KPb2Cl5 (P21/c); rVV10; B0: 29 GPa
MgCu2-type GdAl2; AM05; B0: 81 GPa [measured: bulk modulus = 78 GPa]
PrAlO3 (R-3c); r2SCAN, Reuss's bound at 300 K; B0: 197 GPa
rutile FeF2; r2SCAN+U; B0: 108 GPa [measured: bulk modulus = 100 GPa]
triclinic CuWO4 (P-1); HSEsol; B0: 123 GPa [measured: bulk modulus = 139 GPa]
AlB2-type HfB2 (P6/mmm); PET-OMAD, Reuss's bound at 300 K, on a structure that the potential relaxed and DFT didn't; B0: 228 GPa [measured: bulk modulus = 222 GPa]
Nb2SnC MAX phase; revPBE+D3; B0: 185 GPa [measured: bulk modulus = 180 GPa (211 MAX phase, hexagonal, powder, 300 K, high-pressure synchrotron XRD in DAC)]
TbN (Fm-3m), structure relaxed at the r²SCAN level; RPA; B0: 174 GPa [measured: bulk modulus = 176 GPa (high-pressure X-ray powder diffraction to 43 GPa)]
fcc Cu; PET-OMAD, Reuss's bound at 300 K, on a structure that the potential relaxed and DFT didn't; B0: 141 GPa [measured: bulk modulus = 140 GPa (cold-drawn)]
zircon-type TbVO4; PBE0; B0: 139 GPa [measured: bulk modulus = 122 GPa (zircon, powder, 300 K, high-pressure synchrotron XRD)]
antifluorite Be2B; r2SCAN+D4; B0: 150 GPa [measured: bulk modulus = 152 GPa (ceramic, contains BeO and BeB2 impurities, some porosity)]
gamma′-Ni3Al (Pm-3m); optB88-vdW; B0: 184 GPa [measured: bulk modulus = 171 GPa]